crystal; symmetry; case; method; remark; calculated band gap [eV]; observed
potassium sodium hexafluorosilicate; P312, No. 149; -; HSE06; -; 9.10; -
HfSi5C6; R3, No. 146; ε_biax = +3% in the (0001) plane, all other strains zero; r2SCAN; -; 1.68; -
Au2HgSiS3Te; Cm; +2.25% biaxial strain in the (001) plane; LDA; doubtful: the gap is so narrow that the bands may be crossed or inverted; 0.08; -
SrNbNO2; P4mm, No. 99; -; HSE06; -; 3.16; SrNbNO2 (perovskite, I4/mcm): band gap = 1.8 eV (powder, UV-vis diffuse reflectance spectroscopy)
TiHfV2N4; P3m1, No. 156; -; HSE06; -; 0.00; -
RuPd; P4/nmm, No. 129; -; HSEsol; -; 0.00; -
CdO; Fm-3m; -2.25% biaxial strain in the (110) plane; HSE06; -; 0.86; unstrained CdO (Fm-3m): optical gap = 2.1 eV (mostly optical values, may exceed electronic gap)
CaIrGe3; I4mm, No. 107; -; HSE06; -; 0.00; -